DFT results

crystal  space group  system  functional  remark  result  lab value
WS2  -  sheet, -2% biaxial strain in its plane  DFT (PBE)  -  strain energy Es 12.69 meV per atom; average in-plane stress (tensile positive) -3.326 N/m  -
cubic perovskite strontium zirconium trioxide  -  -  SCAN  doubtful  orientationally averaged effective hole mass (harmonic average) 1.264 m_0  -
ordered Hf₀.₅Ti₀.₅B₂  P6/mmm  uniaxial strain ε = +3.6% along [0001]  WC  -  minimum optical phonon frequency ω_min at the Γ point (imaginary modes negative) 211.3 cm^-1  -
MgZnSi₂N₄  P2₁  uniaxial strain ε = -0.8% along [100]  PBE+D3  doubtful  orientationally averaged effective hole mass (harmonic average) 1.283 m_0  -
ordered Sn₁.₅Ge₀.₅C  P3m1  -  r2SCAN meta-GGA  doubtful: it includes the strain energy of another functional's geometry  E_form 0.72 eV/atom  -
PbHf3Se8  Cmmm  -1.5% uniaxial strain along [010]  RPBE  -  D(E) averaged from about 0.4 eV below to about 0.4 eV above EF 0.424 states/eV per atom  -
gamma-tellurium(IV) oxide  P2₁2₁2₁  +1.5% biaxial strain parallel to (001)  DFT (PBE)  -  volume 17.2 A^3/atom  unstrained TeO2 (P212121): volume = 15.23 Å³/atom (diffraction)
disilver selenide (Ag₂Se)  Cmcm  input space group Pnma, No. 62  SevenNet-0 (machine-learned potential)  -  GH 6.93 GPa; Young's modulus E in the Hill approximation 18.93 GPa; ΔE relative to Cmcm 0.00 meV per atom; polycrystalline Poisson's ratio ν (Hill average) 0.365; polycrystalline longitudinal elastic wave velocity vl 2.204 km s⁻¹; vt (polycrystal) 1.015 km s⁻¹  -
TiWO5  Pmc21  -2% biaxial strain in the (001) plane  DFT (PBE)  doubtful  orientationally averaged effective hole mass (harmonic average) 3.702 m_0  -
Na3As-type trisodium antimonide  -  -1.2% biaxial strain parallel to (112̄0)  DFT (PBEsol)  -  minimum optical phonon frequency ω_min at the Γ point (imaginary modes negative) 45.23 cm^-1  -
rocksalt lithium hydride  -  under biaxial strain of -3.6% in the (111) plane, other dimensions fixed  PBE+D2  -  calculated band gap 2.75 eV  -
CoPt₂Cu  Pmmm  -  EAM (force field)  -  minimum optical phonon frequency ω_min at the Γ point (imaginary modes negative) 71.44 cm^-1  -
GaAlB₂N₄  Amm2  uniaxial strain ε = +1% along [100]  DFT-LDA  doubtful  me* 0.49 m_0  -
ordered MoS₀.₅Se₁.₅  -  ultrathin sheet, +1.5% in-plane biaxial strain  DFT (PBEsol)  doubtful  E_vac − E_VBM 5.72 eV  -
PtNiSi  F4̄3m  at a pressure of 2.5 GPa  MACE-MPA-0 (machine-learned potential)  without LO-TO splitting  highest-frequency Γ mode without LO–TO splitting 252 cm^-1  -
Hf3CN2  C2/m  C2/m order with 50% unlike pairs  rSCAN  doubtful: it includes the strain energy of another functional's geometry  E_form -1.80 eV/atom  -
Mn6FeNi7  P4/mmm  -  MEAM (force field)  -  minimum optical phonon frequency ω_min at the Γ point (imaginary modes negative) 56.46 cm^-1  -
MoSnO₄  Cmmm  -  DFT-LDA  -  net magnetic moment μ 0.00 μB per atom  -
In₃Ga₅TeSe₇  Cm  -  PBE+D3  doubtful: it includes the strain energy of another functional's geometry  E_form -0.54 eV/atom  -
HfZr2TiO8  P-42m  -  DFT (PBE)  without LO-TO splitting  highest-frequency Γ mode without LO–TO splitting 715 cm^-1  -
magnesium chromate(VI) (MgCrO₄)  Cmcm  uniaxial strain ε = +1% along [001]  DFT (PBEsol)  -  maximum distance from Mg to its first-shell neighbors 2.107 angstrom; mean lateral strain ε_lat -0.172 %  -
HfWTi₂O₈  Cmm2  -  HSE06 hybrid DFT  -  net magnetic moment μ 0.17 μB per atom  -
LiMnVF₆  P4₂nm  -  MS2  doubtful: it includes the strain energy of another functional's geometry  E_form -2.87 eV/atom  -
alpha′-CoFe  -  under biaxial strain of -3.6% in the (001) plane, other dimensions fixed  MEAM (force field)  -  minimum optical phonon frequency ω_min at the Γ point (imaginary modes negative) 323.9 cm^-1  -